First-principles data

DFT (PBEsol) run on rhombohedral Rb4HgP2 (space group R-3m), constrained to the K4HgP2 lattice finished: hole mass (harmonic mean over directions) = 1.425 m_e
PBEsol+D3 run on tetragonal MgCl2 (space group P4_2/mnm), +1% (001) biaxial strain finished: volume = 21.3 Å³ per atom [lab value: unstrained MgCl2 (P-3m1): volume = 22.68 Å³/atom (diffraction)]
HSE06@PBE run on monoclinic GeO2 (space group C2) finished: computed band gap = 5.29 eV [lab value: GeO2 (rutile, P42/mnm): band gap = 4.6 eV]
revPBE run on monoclinic LaYLu2O6 (space group Pm), +2% [100] uniaxial strain finished: hole mass (harmonic mean over directions) = 1.089 m_e
DFT (PBE) run on rhombohedral NaBiH6 (space group R-3), -0.75% (0001) biaxial strain (remark: doubtful) finished: density of states within about 0.2 eV of the Fermi level = 0.065 states/eV per atom
SCAN run on orthorhombic Ta2O5 (space group Cmmm), (001) in-plane biaxial strain of +1.6%, no out-of-plane cell relaxation (remark: doubtful) finished: mean electron mass = 0.42 electron masses
PET-OMAD-S (machine-learned potential) run on NaCl-type ScBi finished: volume = 26.1 Å³ per atom
DFT (PBE) run on monoclinic Cd3CuO4 (space group C2/m) finished: density = 7.585 g/cm³, mean distance to the nearest neighbour = 2.184 Å, lattice constant a = 10.94 Å, lattice constant b = 3.348 Å, lattice constant c = 5.665 Å, β of the conventional cell = 101.2 °